Formula & Space group & System & Method & Volume [Å³ per atom] & observed \\
\hline
Cd3SSeTe & Cc & - & PET-OMat-S (machine-learned potential) & 30.5 & - \\
Co3Sn2S2 & R-3m & +3% biaxial strain in the (10-10) plane & MACE-MPA-0 (machine-learned potential) & 16.2 & unstrained Co3Sn2S2 (R-3m): volume 15.54 Å³/atom (diffraction) \\
TaSi₃C₂Ge₂ & Pm & at 20 gigapascals & r2SCAN & 12.1 & - \\
HfNb₃N₄ & Pmm2 & - & r2SCAN & 10.9 & - \\
Ge5C3 & Pm & - & r2SCAN & 14.3 & - \\
PtSSe & C2/m & -2.4% biaxial strain in the (001) plane & PBE+D3(BJ) & 17.7 & - \\
smithsonite (ZnCO3) & R-3c & - & PET-OMat-S (machine-learned potential) & 9.8 & volume 9.39 Å³/atom (diffraction) \\
Ni4Sn3Si & Pm & - & r2SCAN & 15.6 & - \\
rock-salt ScN & - & - & PBEsol & 11.2 & volume 11.39 Å³/atom (diffraction) \\
Ta3Nb3Sn2 & R32 & - & PBE & 18.9 & - \\
Mg₂CdZnO₄ & Pm & - & PBE & 13.3 & - \\
nickeline (NiAs) & - & - & MACE-MPA-0 (machine-learned potential) & 14.6 & volume 14.07 Å³/atom (diffraction) \\
CdZnSe₂ & R3m & - & LAK & 27.0 & - \\
CuPt-ordered GaAlAs2 & R3m & - & PET-OMAD-S (machine-learned potential) & 22.8 & - \\
InAl3B2N6 & P3m1 & - & PBE & 10.0 & - \\
NbAsP & Cm & at 4 gigapascals & PET-MAD-S 1.6 (machine-learned potential) & 16.7 & - \\